Computed values

Task: estimate the PBEsol result for the (11-20) surface of MnCo in P-6m2 (7.3 Å film) (remark: doubtful).
Answer: mean distance to the nearest neighbour 2.379 Å, distance between the film's outermost nuclei 6.452 Å and shortest distance between two atoms 2.357 Å

Q: What does rigid-ion Morse (force field) give for the (110) surface of Li2SiO3 in Cmc21 (9.2 Å film)?
A: The surface energy is 1.83 J/m².

Task: estimate the optB88-vdW result for YInSi2O7 in C2.
Answer: calculated band gap 3.37 eV

Q: What does PBEsol give for Na2TaNbO6 in R3m?
A: The energy of formation is -2.61 eV per atom.

Q: What does PBE0@PBE give for the (010) surface plane of ditantalum pentoxide in Cmmm (thickness t = 19.5 Å)?
A: The electron affinity is 3.75 eV.
As measured, Ta2O5 (phase not stated) has an electron affinity of 3.3 eV.

Task: estimate the PBE result for the (11-20) surface plane of Ga2SiTe in P3m1 (thickness t = 6.2 Å).
Answer: calculated smallest direct gap 0.842 eV

Q: What does LDA+U give for a sheet of H2CuSO5 in P-1 (2 layers)?
A: The calculated band gap is 0.00 eV.

Task: estimate the PBE result for Ge3Si2C in Cm.
Answer: density of states within about 0.4 eV of the Fermi level 0.095 states/eV per atom

Task: estimate the PBEsol result for the (110) surface of fluorite-type CoSi2 in Fm-3m (5.6 Å film).
Answer: work function 4.95 eV
In experiments on CoSi2 (Fm-3m), the work function is 4.77 eV (photoemission in ultrahigh vacuum).

Task: estimate the PBE result for ReMoSbS2 in Pm.
Answer: mean distance from Mo to its 3 nearest neighbours 2.373 Å and mean distance from Re to its 3 nearest neighbours 2.349 Å

Task: estimate the PBE result for the (110) surface plane of InAlGaAs3 in C2221 (thickness t = 16.5 Å).
Answer: calculated smallest direct gap 0.408 eV

Task: estimate the SevenNet-0 (machine-learned potential) result for FeMo in Pm-3m.
Answer: volume 13.3 Å³ per atom

Q: What does PBE give for a neutral cesium antisite on the silver site in CsAgO in I4/mmm (supercell size: 36 atoms)?
A: The mean outward shift of the defect site's first shell of neighbours is 0.530 Å and the largest shift of a host atom is 0.531 Å.

Task: estimate the PBEsol result for a (111)-oriented film of platinum (thickness ≈ 9 Å, Rh substituted for the outermost Pt).
Answer: density of states within about 0.2 eV of the Fermi level 2.079 states/eV per atom, spin polarisation near the Fermi level 0.61 % and largest spin moment on one atom 0.615 μB

Q: What does PBEsol give for yttrium replacing magnesium (site 2 of 3) in Mg3Zn5O8 in Pm (1 of 6 replaced)?
A: The lattice constant a is 7.695 Å, the lattice constant b is 3.322 Å, the lattice constant c is 7.702 Å, the mean distance from the doped site to its 4 nearest neighbours is 2.133 Å and the change in volume per atom is 3.404 %.

Q: What does PBE give for the (010) surface of orthorhombic TiNiSi in Pnma (7.3 Å film)?
A: The surface energy is 2.53 J/m².

Task: estimate the PBE result for the (010) surface plane of PtPdSi2 in Pmc21 (thickness t = 6.1 Å).
Answer: calculated band gap 0.00 eV

Task: estimate the vdW-DF-cx result for a sheet of Pt2SSe2Te in P3m1 (2 layers).
Answer: calculated band gap 0.00 eV

Q: What does PBE+D4 give for In4AlGaP6 in P1 (remark: doubtful: it includes the strain energy of another functional's geometry)?
A: The energy of formation is -0.29 eV per atom.

Task: estimate the PBE+D3(BJ) result for a neutral sulfur antisite on the selenium site in TaMoS2Se2 in P-6m2 (supercell size: 24 atoms, reference: pure elements).
Answer: defect formation energy -0.46 eV

Task: estimate the RPBE result for a neutral zirconium antisite on the cadmium site (site 2 of 2) in Cd2HfZrO6 in R3 (supercell size: 30 atoms, reference: pure elements) (remark: doubtful: it includes the strain energy of another functional's geometry).
Answer: defect formation energy -3.10 eV

Task: estimate the PBEsol result for Ga2Al2N3As in P3m1 (remark: doubtful).
Answer: density of states within about 0.4 eV of the Fermi level 0.167 states/eV per atom

Task: estimate the HSE06 result for the (11-20) surface plane of KO3Br in R3m (thickness t = 9.1 Å).
Answer: calculated band gap 5.89 eV

Q: What does r2SCAN give for the (001) surface plane of dicopper sulfide in P43212 (thickness t = 13.0 Å)?
A: The ionization potential is 4.59 eV.